Simulation summary

Calculations on TaVSe5 (Pm) (+1% biaxial strain in the (001) plane) with HSE03 yield a calculated band gap of 0.61 eV.

Calculations on Ti3VSi4 (Pmmm) with GGA-PBEsol yield a calculated band gap of 0.00 eV.

With PW91, we obtain for CaAgGaSb2 (P3m1) (+2% biaxial strain in the (0001) plane) a calculated band gap of 0.00 eV.

With GGA-PBEsol, we obtain for monoclinic In3Al3NSb5 (Pm) a calculated band gap of 0.00 eV.

Calculations on a freestanding sheet of CdF2 (+0.8% uniaxial strain along a shortest lattice vector) with HSEsol yield a calculated band gap of 5.82 eV.

With GGA-PBEsol, we obtain for orthorhombic Pb3HfZr2S9 (Cmmm) a calculated band gap of 0.55 eV.

Calculations on Hg2ZnTe3 (C2) (-0.5% uniaxial strain along [001]) with PBE0@PBE yield a calculated band gap of 1.43 eV.

With HSE06@PBE, we obtain for hexagonal CdTe (at 0.5 GPa) a calculated band gap of 1.34 eV. In experiments on CdTe (P63mc), the band gap is 1.47 eV (film, UV-Vis absorption).

Calculations on TiMoN2 (P-3m1) (+3% uniaxial strain along [1-100]) with TPSS yield a calculated band gap of 0.00 eV.

Calculations on rhombohedral Y2AlGaO6 (R3) with BLYP yield a calculated band gap of 3.45 eV.

Calculations on zinc-blende GaP (F-43m) with HSEsol yield a calculated band gap of 2.25 eV. As measured, GaP (F-43m) has a band gap of 2.35 eV (sphalerite, 298 K).

With PBEsol0, we obtain for rhombohedral BaTiO3 (R3m) (+4.5% biaxial strain in the (0001) plane, other dimensions held) a calculated band gap of 4.84 eV. Experimentally, unstrained BaTiO3 (perovskite, P4mm) has a band gap of 3.3 eV (approximate).

With GGA-PBEsol, we obtain for monoclinic BaSrHf2O6 (Pm) (on the lattice of BaSrTi2O6) a calculated band gap of 3.84 eV.

With PW91, we obtain for B2 AgBr (remark: doubtful: the gap is so narrow that the bands may be crossed or inverted) a calculated band gap of 0.05 eV. Experimentally, AgBr (Fm-3m) has a band gap of 2.5 eV (powder, UV-vis diffuse reflectance).

With GGA-PBE, we obtain for Zn2SeTe (R3m) a calculated band gap of 0.61 eV. Experiment gives ZnSe0.5Te0.5 (alloy, F-43m) a band gap of 2.12 eV.

Calculations on rhombohedral CdZnTe2 (R3m) (-3.6% biaxial strain in the (0001) plane) with HSE06@PBE yield a calculated band gap of 1.30 eV.

With WC, we obtain for GaBP2 (R3m) (-1% biaxial strain in the (0001) plane) a calculated band gap of 0.24 eV.

Calculations on Cd2ZnTe3 (P3m1) (P3m1 order with 33% unlike pairs) with HSE06@PBE yield a calculated band gap of 1.28 eV.

Calculations on ZrTiO4 (Cmmm) (+1% biaxial strain in the (001) plane) with GGA-PBEsol yield a calculated band gap of 2.12 eV. In experiments on unstrained ZrTiO4 (alloy, Pbcn), the band gap is 3.65 eV (diffuse reflectance at room temperature).

With GGA-PBEsol, we obtain for AlB2-type CaSi2 a calculated band gap of 0.00 eV. Experiment gives CaSi2 (3-layer polytype, R-3m) a band gap of 0 eV (metallic, no gap).

Calculations on alpha-BiB3O6 (C2) (+1.5% biaxial strain in the (100) plane) with HSE yield a calculated band gap of 5.28 eV. Measurements on unstrained BiB3O6 (C2) find a band gap of 4.55 eV (single crystal).

Calculations on tetragonal Na2BaNBr (P4/mmm) (+3% biaxial strain in the (110) plane) with GGA-PBE yield a calculated band gap of 0.00 eV.

Calculations on 2H-WS2 with DFT-LDA yield a calculated band gap of 0.94 eV. In the lab, WS2 (P63/mmc) shows a band gap of 1.35 eV (indirect).

With GGA-PBE, we obtain for Hf2Si3C5 (R3m) a calculated band gap of 0.77 eV.

Calculations on trigonal GaAlNP (P3m1) (+3% shear strain between [11-20] and [1-100]) with PBE+D3(BJ) yield a calculated band gap of 0.00 eV.

With GGA-PBE, we obtain for monoclinic Pd3IrPt2Ge3 (Pm) a calculated band gap of 0.00 eV.

Calculations on a freestanding sheet of As2Se3 (+2.4% uniaxial strain along a shortest lattice vector) with HSE06+D3(BJ) yield a calculated band gap of 1.10 eV.

With r²SCAN, we obtain for tetragonal Ga4N2PAs (I-42m) (+2% biaxial strain in the (110) plane) a calculated band gap of 0.00 eV.

Calculations on monoclinic Zr2TiPtSi4 (Pm) (-3% biaxial strain in the (001) plane, other dimensions held) with GGA-PBEsol yield a calculated band gap of 0.00 eV.

Calculations on orthorhombic HfZrSi2O8 (Pmmm) (on the lattice of HfZrGe2O8) with HSEsol yield a calculated band gap of 3.01 eV.

Calculations on monoclinic Pt2Pd2GeSi3 (Pm) (on the lattice of Pt2Ni2GeSi3) with GGA-PBEsol yield a calculated band gap of 0.00 eV.

With GGA-PBEsol, we obtain for tetragonal Ba2CaReS6 (I4/m) (-2% uniaxial strain along [001]) a calculated band gap of 0.00 eV.